Calculated properties

[DFT-PBEsol] ZrNbAlC (P63mc) (remark: without LO-TO splitting): maximum zone-center phonon frequency (no LO-TO splitting) = 618 cm-1
[PET-MAD-S 1.6 (machine-learned potential)] In3BP3Sb (Amm2, orthorhombic) (remark: without LO-TO splitting): maximum zone-center phonon frequency (no LO-TO splitting) = 584 cm-1
[HSE06+D3(BJ)] NbTiSe4 (P2/m, monoclinic), +2% biaxial strain in the (001) plane (remark: without LO-TO splitting): maximum zone-center phonon frequency (no LO-TO splitting) = 331 cm-1
[DFT-PBEsol] AlAgTa (P4/nmm, tetragonal) (remark: without LO-TO splitting): maximum zone-center phonon frequency (no LO-TO splitting) = 264 cm-1
[WC] ordered GaP0.25As0.25Sb0.5 (P-4m2, tetragonal) (remark: without LO-TO splitting): maximum zone-center phonon frequency (no LO-TO splitting) = 328 cm-1
[PET-OMat-S (machine-learned potential)] HgKRbP (P6_3mc, hexagonal), on the lattice of RbKNaP (remark: without LO-TO splitting): maximum zone-center phonon frequency (no LO-TO splitting) = 142 cm-1
[PET-OMAD-S (machine-learned potential)] ordered Ga0.25Al0.75P0.75As0.25 (Pmm2, orthorhombic) (remark: without LO-TO splitting): maximum zone-center phonon frequency (no LO-TO splitting) = 449 cm-1
[DFT-PBEsol] Ga4NP3 (Amm2, orthorhombic) (remark: without LO-TO splitting): maximum zone-center phonon frequency (no LO-TO splitting) = 492 cm-1
[DFT-PBEsol] Al2GaCuSc3Ge2 (Amm2, orthorhombic) (remark: without LO-TO splitting): maximum zone-center phonon frequency (no LO-TO splitting) = 341 cm-1
[DFT-r2SCAN] V3Al (P4/mmm), -1.6% biaxial strain in the (100) plane (remark: without LO-TO splitting): maximum zone-center phonon frequency (no LO-TO splitting) = 349 cm-1
[DFT-PBEsol] Hf4ZnAlN2 (P-6m2) (remark: without LO-TO splitting): maximum zone-center phonon frequency (no LO-TO splitting) = 551 cm-1
[DFT-HSE06] ordered Hf0.5Zr0.5IrAs (P-4m2, tetragonal) (remark: without LO-TO splitting): maximum zone-center phonon frequency (no LO-TO splitting) = 250 cm-1
[r²SCAN+D4] ZnCs2I3Cl (Immm, orthorhombic) (remark: without LO-TO splitting): maximum zone-center phonon frequency (no LO-TO splitting) = 124 cm-1
[rVV10] ordered NiTe0.25S0.75 (Pm, monoclinic), +1.5% uniaxial strain along [100], other dimensions held (remark: without LO-TO splitting): maximum zone-center phonon frequency (no LO-TO splitting) = 334 cm-1
[PET-OMat-S (machine-learned potential)] Ti2VSiC4 (P3m1, trigonal) (remark: without LO-TO splitting): maximum zone-center phonon frequency (no LO-TO splitting) = 751 cm-1
[DFT-PBEsol] Fe2TaZr (P4/mmm, tetragonal) (remark: without LO-TO splitting): maximum zone-center phonon frequency (no LO-TO splitting) = 235 cm-1
[HSE06+D3] AsSeCl (P3m1, trigonal), +1.5% biaxial strain in the (0001) plane (remark: without LO-TO splitting): maximum zone-center phonon frequency (no LO-TO splitting) = 280 cm-1
[PET-MAD-S 1.6 (machine-learned potential)] Sr4S3O (C2/m, monoclinic) (remark: without LO-TO splitting): maximum zone-center phonon frequency (no LO-TO splitting) = 317 cm-1
[DFT-PBEsol] wurtzite cadmium(II) telluride (P6_3mc, hexagonal) (remark: without LO-TO splitting): maximum zone-center phonon frequency (no LO-TO splitting) = 144 cm-1; vs lab value: CdTe (F-43m): highest zone-centre phonon = 141 cm⁻¹ (Raman scattering)
[rVV10] ordered GaTe0.75Se0.25 (Pm, monoclinic), +3% shear strain between [100] and [010] (remark: without LO-TO splitting): maximum zone-center phonon frequency (no LO-TO splitting) = 267 cm-1
[DFT-HSE06] wurtzite boron monophosphide, +2.25% biaxial strain in the (11-20) plane (remark: without LO-TO splitting): maximum zone-center phonon frequency (no LO-TO splitting) = 822 cm-1; vs lab value: unstrained BP (zinc blende, F-43m): highest zone-centre phonon = 794 cm⁻¹ (300 K, Raman scattering)
[DFT-HSE06] orthorhombic SnWO4 (remark: without LO-TO splitting): maximum zone-center phonon frequency (no LO-TO splitting) = 999 cm-1; vs lab value: highest zone-centre phonon = 778 cm⁻¹ (powder, micro-Raman spectroscopy)
[MACE-MPA-0 (machine-learned potential)] antimony orthophosphate (Cmcm, orthorhombic) (remark: without LO-TO splitting): maximum zone-center phonon frequency (no LO-TO splitting) = 986 cm-1; vs lab value: SbPO4 (monoclinic layered, P21/m): highest zone-centre phonon = 1053 cm⁻¹ (powder, 300 K, Raman scattering)
[DFT-r2SCAN] Zn3Se2Te (Imm2, orthorhombic) (remark: without LO-TO splitting): maximum zone-center phonon frequency (no LO-TO splitting) = 216 cm-1
[DFT-r2SCAN] CdBeSeTe (I2_12_12_1, orthorhombic) (remark: without LO-TO splitting): maximum zone-center phonon frequency (no LO-TO splitting) = 463 cm-1
[DFT-PBEsol] Sc6As2PSb3 (C2/m, monoclinic) (remark: without LO-TO splitting): maximum zone-center phonon frequency (no LO-TO splitting) = 294 cm-1
[DFT-r2SCAN] PbGe7 (P3m1, trigonal) (remark: without LO-TO splitting): maximum zone-center phonon frequency (no LO-TO splitting) = 275 cm-1
[PET-OMat-S (machine-learned potential)] In2Pt3W (P4/mmm, tetragonal), on the lattice of WNi3In2 (remark: without LO-TO splitting): maximum zone-center phonon frequency (no LO-TO splitting) = 229 cm-1
[DFT-HSE06] tellurium (P3_121, trigonal), +0.5% uniaxial strain along [0001] (remark: without LO-TO splitting): maximum zone-center phonon frequency (no LO-TO splitting) = 156 cm-1; vs lab value: unstrained Te (P3221): highest zone-centre phonon = 142 cm⁻¹ (Raman)
[HSEsol] CsRb3Te2 (P-4m2) (remark: without LO-TO splitting): maximum zone-center phonon frequency (no LO-TO splitting) = 87 cm-1
[PET-MAD-S 1.6 (machine-learned potential)] PbGe4C (P3m1, trigonal), on the lattice of SnGe4C (remark: without LO-TO splitting): maximum zone-center phonon frequency (no LO-TO splitting) = 620 cm-1
[optPBE-vdW] AlPdSb (F-43m, cubic), on the lattice of NiAlSb (remark: without LO-TO splitting): maximum zone-center phonon frequency (no LO-TO splitting) = 258 cm-1